Computed values

Y<sub>2</sub>CoIn<sub>8</sub>(101) slab (space group P4/mmm, #123) by r²SCAN => electron work function 3.87 eV
olivine-type Mg<sub>2</sub>SnSe<sub>4</sub> by HSE06 with spin-orbit coupling where it matters, over all directions => m<sub>e</sub>* 0.43 m₀
TlYP<sub>2</sub>Se<sub>6</sub> (space group P2<sub>1</sub>, #4) by r²SCAN => compression modulus 24 GPa
MnIrO<sub>4</sub> (space group I4<sub>1</sub>md, #109) by Boltzmann equation in r2SCAN (remark: without scattering by spins) => lattice thermal conductivity anisotropy ratio κ<sub>max</sub>/κ<sub>min</sub> at 300 K (BTE, r2SCAN) 1.22, smallest eigenvalue of the κ<sub>L</sub> tensor at 300 K (r2SCAN-BTE) 43.79 W/m·K, average κ<sub>L</sub> (r2SCAN, 300 K) 47.0 W/m·K
ZrFe3 (space group P63/mmc), (10-10) surface by r²SCAN => surface energy γ 2.27 J/m^2
Ag2MgSiSe4 (space group I-4) by AMSET without the carriers' screening of phonons (r2SCAN's bands fitted to HSE06's, with spin-orbit coupling) => POP share of the total electron scattering rate at 600 K (pure crystal) 89 %, AMSET n-type PF_best/PF_worst at 600 K and the optimal doping for the best axis 1.0, peak n-type thermoelectric power factor S²σ at 600 K along the most favorable axis, from AMSET 4.3 μW/(cm K²), electron conductivity σ<sub>n</sub> at 600 K (10¹⁹ electrons/cm³, AMSET) 121 S/cm, electron drift mobility μ computed using AMSET at a carrier density of 10¹⁹ cm⁻³ and 600 K 75 cm2/V·s
calcium pyrovanadate (space group C2/m, #12) by Boltzmann equation in r2SCAN => relative coherence contribution to the lattice thermal conductivity at 300 K (BTE, r2SCAN) 11.96 %, κ<sub>ph</sub> anisotropy (most conductive over least conductive direction) at T = 300 K in r2SCAN 1.33, κ<sub>lat</sub> along the lowest-conductivity axis (T = 300 K, r²SCAN) 3.14 W/m·K, mean phonon Γ/ω (r2SCAN, 300 K) 3.3 %, average lattice thermal conductivity at 300 K from the Boltzmann transport equation with r2SCAN 3.62 W/m·K
scandium digermanide (space group Cmcm, #63) by LDA => theoretical energy gap 0.00 eV [experimental value: band gap 0 eV (a metal, no gap)]
TlIBr<sub>2</sub> (space group R-3m, #166) by r2SCAN+rVV10 => formation energy -0.43 eV atom⁻¹
lutetium tellurate (space group P4<sub>2</sub>/mnm, #136) by Boltzmann equation in r2SCAN => mean phonon Γ/ω (r2SCAN, 300 K) 1.3 %, average lattice thermal conductivity at 300 K from the Boltzmann transport equation with r2SCAN 14.07 W/m·K
Mg<sub>2</sub>VSbO<sub>6</sub> (space group R3, #146) by r2SCAN+U => formation energy -2.47 eV atom⁻¹
nickel tellurite (space group Pnma, #62) by r2SCANh => maximum local magnetic moment 1.69 μB, saturation magnetization 0.00 T, lowest energy among non-FM spin configurations, referenced to FM -25 meV per magnetic atom [experimental value: ordered moment 1.88 μB (for Ni, along b, 2.5 K, neutron powder diffraction)]
Sc<sub>3</sub>GeTe<sub>2</sub> (space group Fddd, #70) by r²SCAN => modulus of elasticity in shear 45 GPa, modulus of elasticity in tension 112 GPa
paraelectric antimony sulfoiodide by BSE on r2SCAN => X-ray linear dichroism (XLD) at the sulfur K edge 0.15 Mb, BSE core-exciton binding energy of the first S K-edge peak 0.2 eV
Y<sub>4</sub>TeS<sub>5</sub> (space group C2/m, #12) by r²SCAN => net spin moment 0.00 μ_B/atom
Th<sub>4</sub>CN<sub>3</sub> (space group I4/mmm, #139) by r²SCAN => volume per atom 17.8 A^3/atom
NbVO<sub>5</sub> (space group P4/nmm, #129) by r²SCAN => modulus of elasticity in shear 48 GPa, modulus of elasticity in tension 123 GPa
ZnNi9O10 (space group P-1) by r2SCAN+U => density ρ 6.80 g/cc, energy above the convex hull of competing phases 13 meV/atom
Sc<sub>4</sub>Ni<sub>2</sub>C<sub>5</sub> (space group Pmm2, #25) by r2SCAN with the coupling to phonons => electronic heat capacity coefficient γ<sub>el</sub> (r2SCAN functional) 6.86 mJ/(mol K²)
cubic nickel oxide by HSE06 => HSE06 BTE mean free path Λ<sub>50</sub> at 50% thermal conductivity accumulation at 300 K 165.3 nm, four-phonon scattering rate normalized to the total rate for heat-carrying phonons at 300 K (BTE at the HSE06 level) 10.0 %, κ<sub>L</sub> enhancement of the isotopically pure crystal over natural abundance at 300 K in HSE06 3.52 %
InSn2Te3 (space group P-3m1) by G0W0 from r2SCAN => hot-electron lifetime at 2 eV (G0W0) 14.2 fs, G₀W₀ IMFP for 2 eV electrons 14.1 nm, G₀W₀ IMFP for 5 eV electrons 2.5 nm, G0W0 quasiparticle lifetime of holes 2 eV below the Fermi level 9.0 fs, inelastic mean free path (IMFP) of 2 eV holes from G₀W₀ 6.6 nm
OsSn (space group P2<sub>1</sub>3, #198), temperature: 300 by HSE06 => maximum directional lattice thermal conductivity κ<sub>lat</sub> at T = 300 K (BTE with HSE06 force constants) 5.70 W/m·K, orientation-averaged phonon thermal conductivity at 300 K excluding phonon-isotope scattering (BTE with the HSE06 hybrid functional) 5.77 W/m·K, four-phonon scattering rate normalized to the total rate for heat-carrying phonons at 300 K (BTE at the HSE06 level) 3.9 %, HSE06 BTE mean free path Λ<sub>50</sub> at 50% thermal conductivity accumulation at 300 K 31.4 nm, aa component of the lattice thermal conductivity tensor at 300 K (phonon Boltzmann equation, DFT-HSE06) 5.70 W/m·K, κ<sub>L</sub> along b at 300 K (BTE, HSE06) 5.70 W/m·K
CuGa<sub>2</sub>AsS<sub>2</sub> (space group I-4m2, #119) by strained cells' levels (r2SCAN, without spin-orbit coupling) => electron deformation potential 5.2 eV
Mg<sub>2</sub>Mn<sub>6</sub>CN (space group P4/mmm, #123) by r²SCAN => 58.4 nm reflectivity calculated with time-dependent DFT 5.8 %, 30.4 nm reflectivity calculated with time-dependent DFT 0.30 %, TDDFT absorption depth at 58.4 nm 13.9 nm, TDDFT absorption depth at 30.4 nm 27.3 nm